Q: What does HSE06@PBE give for Zn<sub>5</sub>Mg<sub>3</sub>O<sub>8</sub> (space group Pm, monoclinic) (+2% uniaxial deformation along [001], cell otherwise fixed)?
A: The computed smallest direct gap is 3.314 eV.

Task: estimate the GFN1-xTB (tight binding) result for WSSe (space group P-6m2, hexagonal) (under biaxial strain of +2% in the (0001) plane).
Answer: computed smallest direct gap 0.980 eV
In the lab, WSSe (alloy, P63/mmc) shows an optical gap of 1.77 eV (1 layer, micro-photoluminescence peak).

Q: What does r²SCAN give for MoCrSr<sub>2</sub>O<sub>8</sub> (space group I-4m2, tetragonal) (remark: doubtful)?
A: The computed smallest direct gap is 2.985 eV.

Task: estimate the MS2 result for LiHS (space group Pcca, orthorhombic).
Answer: computed smallest direct gap 4.119 eV

Q: What does HSE06@PBE give for alpha-NaOH (space group Cmcm, orthorhombic)?
A: The computed smallest direct gap is 4.537 eV.

Task: estimate the LAK result for KCsBrI (space group P4mm, tetragonal) (under biaxial strain of -2% in the (100) plane).
Answer: computed smallest direct gap 4.444 eV

Task: estimate the HSE06@PBE result for SnSi2 (space group P3m1).
Answer: computed smallest direct gap 0.605 eV

Q: What does PW91 give for Ti<sub>3</sub>ZrO<sub>8</sub> (space group C222, orthorhombic) (ε<sub>biax</sub> = +2.4% in the (010) plane, all other strains zero)?
A: The computed smallest direct gap is 2.087 eV.

Q: What does PBEsol0 give for HgCd<sub>2</sub>Se<sub>3</sub> (space group P3m1, trigonal)?
A: The computed smallest direct gap is 0.996 eV.

Q: What does r²SCAN give for SnSi<sub>5</sub>C<sub>6</sub> (space group Pm, monoclinic)?
A: The computed smallest direct gap is 1.482 eV.

Task: estimate the PBE+D3(BJ) result for Cu<sub>2</sub>AuAgLa<sub>4</sub>Se<sub>8</sub> (space group P2, monoclinic) (uniaxially strained by -1.5% along [010]).
Answer: computed smallest direct gap 0.978 eV

Q: What does GGA-PBEsol give for TiSnSr<sub>2</sub>O<sub>6</sub> (space group Fm-3m, cubic)?
A: The computed smallest direct gap is 3.173 eV.

Q: What does HSE06 give for Cs2PbO3 (space group Cmcm)?
A: The computed smallest direct gap is 2.948 eV.

Task: estimate the PBEsol0 result for InAl2As3 (space group P3m1) (-3% biaxial strain in the (0001) plane, other dimensions held).
Answer: computed smallest direct gap 2.392 eV

Q: What does optB88-vdW give for HfSnO<sub>3</sub> (space group R-3, rhombohedral)?
A: The computed smallest direct gap is 3.452 eV.

Q: What does HSE06@PBE give for GaAlN<sub>2</sub> (space group P4/mmm, tetragonal) (uniaxially strained by +1% along [110])?
A: The computed smallest direct gap is 3.298 eV.

Task: estimate the HSE06@PBE result for SnGe3Se4 (space group Pm) (+0.75% uniaxial strain along [010]).
Answer: computed smallest direct gap 1.265 eV

Task: estimate the LDA result for ZnMg<sub>3</sub>S<sub>4</sub> (space group C2/m, monoclinic) (ε<sub>biax</sub> = +2.4% in the (010) plane, all other strains zero).
Answer: computed smallest direct gap 1.685 eV

Task: estimate the r²SCAN+D3(BJ) result for β-BiI (space group C2/m) (started as C2/m (form 1)).
Answer: computed smallest direct gap 0.848 eV
Experimentally, it has a band gap of 0.12 eV (at 316 K, by angle-resolved photoemission, on a single crystal).

Q: What does PBEsol+D3(BJ) give for AsSbCl3I3 (space group P3)?
A: The computed smallest direct gap is 2.404 eV.

Task: estimate the PBE0@PBE result for rutile-type ZrO<sub>2</sub>.
Answer: computed smallest direct gap 6.293 eV
When ZrO2 (monoclinic, P21/c) is measured, the smallest direct gap is 5.3 eV (electron energy loss spectroscopy).

Task: estimate the HSE06@PBE result for Sn<sub>3</sub>SiSe<sub>8</sub> (space group P-3m1, trigonal) (ε<sub>biax</sub> = -2.25% in the (0001) plane, all other strains zero).
Answer: computed smallest direct gap 1.239 eV

Task: estimate the LDA result for MoSeTe (space group P6<sub>3</sub>mc, hexagonal) (under biaxial strain of +1.5% in the (0001) plane).
Answer: computed smallest direct gap 1.104 eV

Q: What does GW (G₀W₀@PBE) give for GeSiN<sub>2</sub>O (space group Cm, monoclinic)?
A: The computed smallest direct gap is 5.339 eV.